Crystal, Symmetry, Method, Average volume per atom [Å³/atom], experiment
LaCuZnAs2, No. 156, r²SCAN+rVV10, 21, -
PbBi2O6, No. 162, r²SCAN+rVV10, 16, -
PdTiS2, No. 166, r²SCAN, 18, -
Co3Fe8O16, No. 3, r²SCAN+U, 11, -
Y-124 (Ba2YCu4O8), No. 65, r²SCAN, 13, "volume 13.42 Å³/atom (11 K, diffraction)"
CuAuS, No. 70, r²SCAN, 18, -
Hg2CdZnSe4, No. 121, r²SCAN+rVV10, 27, -
RbMnO2, No. 122, r²SCAN+rVV10, 16, -
NaBC, No. 194, r²SCAN, 9, -
SbSCl7, No. 2, r²SCAN+D4, 29, -
Zn2VO(PO4)2, I4cm, r²SCAN+U, 13, "volume 12.85 Å³/atom (293 K, diffraction)"
MgSn, No. 123, GGA-PBE, 24, -